Calculated properties

Calculations on tetragonal Ag3LaZr2 (#123) with SevenNet-l3i5 (machine-learned potential) yield a lowest optical phonon at the zone centre (negative if imaginary) of 56.65 cm⁻¹. Calculations on hexagonal Ti6AlPb (#187) with PET-OMAD-S (machine-learned potential) yield a volume of 17.1 Å³ per atom. Calculations on hexagonal Sc3YN2 (#194) (at 2 GPa) with DFT (PBEsol) yield a volume of 16.0 Å³ per atom. Calculations on rhombohedral Cd3SnMgSe5 (#160) with r2SCAN meta-GGA yield a density of 6.217 g/cm³, a mean distance to the nearest neighbour of 2.839 Å, a lattice constant a of 4.041 Å, a lattice constant c of 49.57 Å and a mean distance from the Mg site to its 6 nearest neighbours of 2.785 Å. Calculations on 1T-NbSe2 (+1.2% [11-20] uniaxial strain) with HSE06+D3(BJ) yield a volume of 20.0 Å³ per atom. In experiments on unstrained NbSe2 (P-6m2), the volume is 22.24 Å³/atom (diffraction). With HSE06 hybrid DFT, we obtain for chalcopyrite CdSiAs2 (I-42d) a lattice constant a of 5.914 Å, a lattice constant c of 10.95 Å, a density of 5.037 g/cm³, a mean distance to the nearest neighbour of 2.435 Å, a shortest distance from As to its first shell of neighbours of 2.363 Å and a longest distance from As to its first shell of neighbours of 2.651 Å. Experimentally, CdSiAs2 (I-42d) has a = 5.88, c = 10.88 Å and a density of 5.12 g/cm³ (chalcopyrite, from lattice constants). With HSE06 hybrid DFT, we obtain for tetragonal LaVNO (#123) a density of 6.164 g/cm³, a mean distance to the nearest neighbour of 2.353 Å, a lattice constant a of 3.548 Å, a lattice constant c of 4.705 Å and a mean distance from the La site to its 6 nearest neighbours of 2.457 Å. With r2SCAN meta-GGA, we obtain for orthorhombic BaCuSO (#47) (+1.5% [001] uniaxial strain) a lattice constant a of 4.107 Å, a lattice constant b of 4.344 Å, a lattice constant c of 4.518 Å, a density of 5.128 g/cm³, a mean distance to the nearest neighbour of 2.398 Å and a shortest distance from S to its first shell of neighbours of 2.172 Å.